Computed values

Crystal; Symmetry; System; experiment; Method; Remark; Result
Ca2GaGeN; P21/m; electrons; -; r2SCAN + SOC; The undoped crystal's own electrons and holes change the coefficient by 10 μV/K or more up to 10¹⁹ per cm³ at 300 K, up to 10²⁰ at 600 K and up to 10²⁰ at 900 K, and the second set's often at heavier doping and lower temperature too. Those values, of which some even have their sign reversed, hang on the gap, and on giving electrons and holes the same relaxation time. r2SCAN usually makes a gap too narrow. HSE06 gives these bands a gap of 0.42 eV; "thermopower S with 1e+18 carriers/cm³ at 300 K 73 μV/K; thermopower S with 1e+19 carriers/cm³ at 300 K -237 μV/K; thermopower S with 1e+20 carriers/cm³ at 300 K -178 μV/K; thermopower S with 1e+21 carriers/cm³ at 300 K -44 μV/K"
Ba3CdTa2O9; P-3m1; -; -; r²SCAN; -; highest polar LO phonon frequency 835 cm⁻¹
Ba2InMoO6; I4/mmm; -; -; r2SCAN+U; -; "phonon free energy at 50 K 53 meV atom⁻¹; phonon free energy at 100 K 50 meV atom⁻¹; phonon free energy at 200 K 37 meV atom⁻¹; phonon free energy at 298 K 16 meV atom⁻¹; phonon free energy at 600 K -89 meV atom⁻¹; phonon free energy at 1000 K -286 meV atom⁻¹"
KLi2As; Pmmn; -; -; HSE06 + SOC; -; "thermoelectric power of the undoped crystal parallel to the a axis at 900 K 272 μV/K; Seebeck coefficient Sb of the undoped material at 900 K -530 μV/K; c-axis Seebeck coefficient αc (undoped, T = 900 K) -860 μV/K"
Ca4O3F2; C2/m; holes; -; r2SCAN + SOC; -; "maximum power factor divided by relaxation time at 300 K 12 ×10¹⁰ W/(m K² s); maximum power factor divided by relaxation time at 600 K 25 ×10¹⁰ W/(m K² s); maximum power factor divided by relaxation time at 900 K 30 ×10¹⁰ W/(m K² s)"
Ti2Ge3Si; Pmma; -; -; r²SCAN; -; "resistivity temperature coefficient α at 300 K 0.40 % per K; volume resistivity at 77 K 2.2 μΩ-cm; resistivity of a 8 nm nanowire along the most favorable of the three axes at 300 K 36 μΩ-cm; current-weighted carrier mean free path ℓ (300 K) 12 nm; τ_Drude (300 K) 24 fs; carrier thermal conductivity at 300 K according to the Wiedemann–Franz law 31 W/(m K)"
AlSiP; P3m1; at 300 K; -; r²SCAN; -; "lattice heat conductivity 93 W/(m K); lattice thermal conductivity without isotope scattering 94 W/(m K); polycrystalline lattice thermal conductivity (100 nm grain size) 32 W/(m K); lattice heat diffusivity 57 mm²/s; CV/V 1.64 MJ/(m³ K); heat-capacity-weighted relative anharmonic linewidth (% of phonon frequency) 0.29"
SrY2O4; Pnma; 300 K; -; r²SCAN; -; "median group speed of heat-carrying modes in the direction of best heat conduction 2.2 km s⁻¹; median lifetime of heat-carrying phonons along the direction of highest thermal conductivity 3.1 ps"
CsSmS2; P63/mmc; holes; -; HSE06; -; "thermopower S with 1e+18 carriers/cm³ at 600 K 714 μV/K; thermopower S with 1e+19 carriers/cm³ at 600 K 516 μV/K; thermopower S with 1e+20 carriers/cm³ at 600 K 319 μV/K; thermopower S with 1e+21 carriers/cm³ at 600 K 141 μV/K"
CaScRuO6; P-31c; -; -; r²SCAN; -; "first moment of the normalized phonon density of states 349 cm⁻¹; Debye temperature from the mean phonon frequency 670 K; width of the widest forbidden frequency range between phonon bands 37 cm⁻¹; zero-point energy 64.9 meV atom⁻¹; specific heat at constant volume at 298 K 0.614 J/(g K)"
wakefieldite (YVO4); -; -; static permittivity 9.9 (polycrystal, microwave dielectric measurement); r²SCAN; -; "average electronic dielectric constant 4.00; average total dielectric constant (electronic + ionic) 10.9; mean polar optical phonon energy 66 meV; average phonon energy 49 meV"
K2PbBe2F8; R-3m; -; volume 13.55 Å³/atom (diffraction); r²SCAN; -; cell volume per atom 13.3 Å3/atom